Calculated properties

In experiments on CrSBr (Pmmn), the saturation moment per atom is 0.9167 μB (orthorhombic layered van der Waals, single crystal, in a saturating field, magnetization). When CrSBr (space group Pmmn) is calculated with PW91+U, the net magnetic moment is 1.0 μB per atom.

When a sheet of CoNiBr<sub>4</sub> (space group No. 12) (2L) is calculated with DFT (LDA), the net magnetic moment is 0.8 μB per atom.

We ran DFT-PBE on a Rh<sub>3</sub>Ni<sub>2</sub>(100) slab (space group No. 12) (3.8 Å slab) and found that its net magnetic moment is 0.7 μB per atom.

When a Cu2Sb-type manganese aluminum germanide(100) slab (space group No. 129) (5.8 Å slab) is calculated with DFT (LDA), the net magnetic moment is 0.9 μB per atom.

We ran DFT-PBE on RuCoSi2 (space group P21) and found that its net magnetic moment is 0.2 μB per atom.

When the (100) surface of CrAs (chromium monoarsenide) (space group No. 62) (5.6 Å slab) is calculated with DFT-r2SCAN (remark: doubtful: the cells may differ in a second way, such as a distortion that only some of them made, so their differences needn't come from the stated change), the net magnetic moment is 1.5 μB per atom.

We ran DFT-PBEsol on a NiPt(11-20) slab (space group No. 187) (6.7 Å slab) and found that its net magnetic moment is 0.6 μB per atom.

When the (110) surface of HfWFe2 (space group P4/mmm) (8.5 Å film) is calculated with RPBE (remark: doubtful), the net magnetic moment is 0.1 μB per atom.